Calculated properties

With r2SCAN, we obtain for Hf2WVO8 (Cmmm) (+1% (100) biaxial strain) a magnetic moment of 0.25 μ_B/atom.
Calculations on BiPCr2O6 (R3) with PBE (remark: not the ground state) yield a magnetic moment of 0.60 μ_B/atom.
Calculations on MnCoAgSn (F-43m) (+1.6% strain applied along the [111] axis) with SCAN yield a magnetic moment of 1.49 μ_B/atom.
Calculations on FeCoNi (I4mm) with PBE yield a magnetic moment of 1.68 μ_B/atom. In experiments on Fe0.333Co0.333Ni0.333 (alloy, Fm-3m), the saturation moment per atom is 1.702 μB (5 K, SQUID magnetometry).
Calculations on Ba2FeNbO6 (P4/mmm) (P4/mmm order with 67% unlike pairs) with TPSS yield a magnetic moment of 0.43 μ_B/atom.
Calculations on FePd3 (Pmmm) with WC yield a magnetic moment of 1.00 μ_B/atom. In experiments on FePd3 (Cu3Au type, Pm-3m), the saturation moment per atom is 1.06 μB (300 K).
With HSEsol, we obtain for NbMoO5 (Amm2) a magnetic moment of 0.10 μ_B/atom.
Calculations on W2Mn3Si (P6_3/mmc) (-1.2% strain applied along the [0001] axis) with SCAN yield a magnetic moment of 0.81 μ_B/atom.
With PBEsol, we obtain for CaFe2As2 (I4/mmm) (on the lattice of CaPd2As2) (remark: doubtful) a magnetic moment of 0.55 μ_B/atom.
With LDA, we obtain for CrCuSeTe (P3m1) a magnetic moment of 0.76 μ_B/atom.
With PBEsol, we obtain for KRuMnAs2 (I-4m2) a magnetic moment of 0.47 μ_B/atom.
With r2SCAN, we obtain for V4Co3Ni5Sn4 (P-43m) a magnetic moment of 0.83 μ_B/atom.
Calculations on monostrontium ruthenate (Imma) (under biaxial strain of +3% in the (001) plane, other dimensions fixed) with PBEsol yield a magnetic moment of 0.38 μ_B/atom. In the lab, SrRuO3 (Pnma) shows a net moment of 0.324 μB/atom (roughly, extrapolated to 0 K, by SQUID magnetometry, on a single crystal).
Calculations on CuAu-type NiPt (collinear AFM, moments changing sign from one (110) plane to the next) with LDA yield a magnetic moment of 0.00 μ_B/atom. As measured, Ni0.5Pt0.5 (alloy, Fm-3m) has a saturation moment per atom of 0.22 μB (average moment per atom).
With PBE, we obtain for MoReS4 (P-6m2) a magnetic moment of 0.11 μ_B/atom.
With LDA, we obtain for PdCo3 (Cmmm) a magnetic moment of 1.38 μ_B/atom.
With PBEsol, we obtain for TaVO4 (Cmmm) a magnetic moment of 0.32 μ_B/atom.
Calculations on NiO (Fm-3m) (+2.4% biaxial strain in the (001) plane, other dimensions held) with PBE+U (remark: not the ground state; doubtful) yield a magnetic moment of 1.00 μ_B/atom.
Calculations on Sr2MnSi2O8 (P4bm) with r2SCAN yield a magnetic moment of 0.23 μ_B/atom.
Calculations on MgCu3O4 (P-43m) (at 4 GPa) with PBE yield a magnetic moment of 0.32 μ_B/atom.
With PBEsol, we obtain for SrInMnO4 (I4mm) (remark: not the ground state) a magnetic moment of 0.47 μ_B/atom.
Calculations on Cu2CrF5 (C2/c) with PBE+U yield a magnetic moment of 0.38 μ_B/atom.
Calculations on CoZn (P-6m2) (+2.25% (0001) biaxial strain) with revPBE yield a magnetic moment of 0.71 μ_B/atom.
Calculations on MnFeAlAs (P2_1) (+2% strain applied along the [100] axis) with PBEsol yield a magnetic moment of 0.78 μ_B/atom.
Calculations on tetragonal spinel ZnV2O4 (+1.2% strain applied along the [110] axis) with LDA yield a magnetic moment of 0.00 μ_B/atom.
With LDA, we obtain for V2SSe3 (P3m1) (+2% (0001) biaxial strain) a magnetic moment of 0.20 μ_B/atom.
With PBEsol, we obtain for nickel a magnetic moment of 0.62 μ_B/atom. Experiment gives it a saturation moment per atom of 0.6 μB (bulk value).
With r2SCAN, we obtain for MnRuCo2Pb2 (P-3m1) (+1.5% strain applied along the [1-100] axis) a magnetic moment of 1.05 μ_B/atom.
Calculations on PdNi (P-3m1) (-1% (0001) biaxial strain) with PBEsol yield a magnetic moment of 0.49 μ_B/atom.
Calculations on cubic perovskite thallium manganese trifluoride with r2SCANh yield a magnetic moment of 0.00 μ_B/atom.
With mBJ, we obtain for manganous iodide (C2/m) a magnetic moment of 0.00 μ_B/atom.
With PBE, we obtain for NiAs-type chromium monoantimonide (ferromagnetic order) a magnetic moment of 1.39 μ_B/atom.